Computed values

When TlFeBr3 [Pnma] is calculated with TM, the magnetic moment is 0.80 μ_B/atom.

We ran PET-OMAD-S (machine-learned potential) on a neutral vacant In site (6-fold site) in In4Au3 [C2/m] (28-atom simulation cell, Au-rich chemical potentials) (remark: doubtful) and found that its ΔE_f is 1.16 eV.

When the (10-10) surface of BaV2CoO8 [P-3] (8.9 Å film) is calculated with DFT-PBEsol (remark: doubtful), the surface energy is 0.59 J m-2.

When a (0001)-oriented film of CoRh2 (thickness ≈ 13 Å, indexed as {111} in the underlying cubic cell, Ir substituted for the outermost Rh) is calculated with DFT (LDA), the magnetic moment is 0.55 μ_B/atom.

When BiInS2(010) surface [C2/m] (5.6 Å thin film) is calculated with DFT-r2SCAN, the CBM depth below vacuum is 4.47 eV.

We ran r2SCAN+rVV10 on Ni2Ge3O8(100) surface [C2/m] (14.1 Å thin film) (remark: doubtful: it includes the strain energy of another functional's geometry) and found that its surface energy is 0.83 J m-2.

We ran DFT-r2SCAN on IrTiSc [Pnma] and found that its formation enthalpy is -0.87 eV/atom.

We ran PET-OMAD-S (machine-learned potential) on In2Mg4LiNaSe8 [Pm] and found that its Voigt–Reuss–Hill shear modulus is 11.25 GPa, its Hill-averaged Young's modulus is 30.71 GPa, its maximum zone-centre vibrational frequency of the computational cell is 354.8 1/cm, its Voigt-Reuss-Hill Poisson ratio ν_VRH is 0.365, its longitudinal sound speed in the polycrystalline material is 3.736 km s⁻¹ and its transverse wave speed c_T in a polycrystalline solid is 1.722 km s⁻¹.

We ran DFT-HSE06 on Rb2SiAs2 [Ibam] and found that its a-axis lattice constant is 7.341 angstrom, its cell length b is 13.89 angstrom and its cell length c is 6.418 angstrom.

When substitutional As on the Si site (site 2 of 4) in Ni3TiSi8 [C2/m] (1 out of 24) is calculated with r2SCAN+SOC, the density of electronic states g(E) within roughly 0.4 eV on either side of the Fermi level is 0.358 states/eV per atom.

When substitutional Au on the Ge site in Hf2Ge [I4/mcm] (1 out of 8) is calculated with DFT (LDA), the density of electronic states g(E) within roughly 0.4 eV on either side of the Fermi level is 0.625 states/eV per atom.

When a neutral vacant Rb site in ZnNaRbS2 [C2/c] (cell size N_atoms = 30) is calculated with DFT-PBEsol, the calculated largest E_g near the Fermi energy is 2.420 eV and the calculated highest occupied to lowest unoccupied eigenvalue gap is 0.000 eV.

We ran DFT-r2SCAN on I substituting for Cl (3-fold site) in CsBeCl3 [C2/m] (1 in 18) and found that its calculated largest E_g near the Fermi energy is 5.629 eV and its calculated highest occupied to lowest unoccupied eigenvalue gap is 5.629 eV.

We ran DFT-HSE06 on substitutional Ru on the Mo site in molybdenum diphosphide [Cmc2_1] (1 out of 12) and found that its density of electronic states g(E) within roughly 0.4 eV on either side of the Fermi level is 0.105 states/eV per atom.

We ran DFT-r2SCAN on substitutional W on the Ta site in TaCu2LiSe4 [P-42m] (1 out of 4) and found that its energy of substitution is 2.48 eV.

We ran DFT-PBEsol on CuAuSrGe2(100) surface [I-4m2] (6.5 Å thin film) and found that its vacuum work function is 3.95 eV.

We ran DFT-r2SCAN on TiCoNi2Si2 [P21/m] and found that its V/N is 11.8 Å³ per atom.

When a (001) film of CrAl12 (about 8 Å thick, with Ga for the outermost Al) is calculated with DFT-HSE06 (remark: doubtful), the magnetic moment is 0.17 μ_B/atom.

We ran DFT-PBEsol on Cu2YbLiP2(10-10) surface [P-3m1] (3.4 Å thin film) and found that its vacuum work function is 4.39 eV.

When Co5GaBC [Imm2] is calculated with DFT-PBEsol, the bulk modulus B is 245 GPa.

We ran DFT-r2SCAN on Mo12S15Br [R3] and found that its a-axis lattice constant is 9.341 angstrom and its cell length c is 21.59 angstrom.

When GaCuPdHf(110) surface [F-43m] (4.4 Å thin film) is calculated with DFT-HSE06, the vacuum work function is 4.05 eV.

When SnPdY [P31m] is calculated with HISS, the density of electronic states g(E) within roughly 0.4 eV on either side of the Fermi level is 0.313 states/eV per atom.

We ran rev-vdW-DF2 on a neutral vacant C site (next to 4 Si) in ordered Ge2.5Si4.5C [Pm] (cell size N_atoms = 32) and found that its calculated highest occupied to lowest unoccupied eigenvalue gap is 0.000 eV.

We ran DFT (LDA) on Ni2ZrTe3 [P2_1/m] (remark: doubtful: it includes the strain energy of another functional's geometry) and found that its formation enthalpy is -0.46 eV/atom.

When a neutral vacant Pd site in Pd2HfP2 [P-3m1] (30-atom supercell, elemental reference states) is calculated with DFT-r2SCAN, the ΔE_f is 1.07 eV.

We ran rVV10 on a nanosheet of ordered InTe0.5Se0.5 [Cm] (4-layer slab) and found that its cleavage energy E_cl is 0.49 J m-2.

We ran PET-OMat-S (machine-learned potential) on S substituting for C (site 2 of 2) in Zr5C3Sn2 [C2/m] (1 in 9) and found that its energy of substitution is -0.59 eV.

When Ca substituting for Y in YF3 [P-3c1] (1 in 6) is calculated with DFT-r2SCAN, the a-axis lattice constant is 6.809 angstrom, the cell length c is 6.964 angstrom, the mean distance between the dopant and its 9 nearest neighbours is 2.418 angstrom and the relative change in volume per atom is 1.330 %.

When Ni2Ir4W3Mo3 [Imm2] is calculated with MACE-MPA-0 (machine-learned potential), the formation enthalpy is -0.06 eV/atom.

In the lab, Gd2Ge2O7 (P1) shows a volume of 13.02 Å³/atom (diffraction). We ran SevenNet-0 (machine-learned potential) on gadolinium digermanate [C2/m] and found that its V/N is 15.0 Å³ per atom.

When a (010)-oriented film of Ni2Pt (approximately 11 Å thick, with Fe on the outermost Ni sites) is calculated with DFT-HSE06, the calculated E_g is 0.00 eV.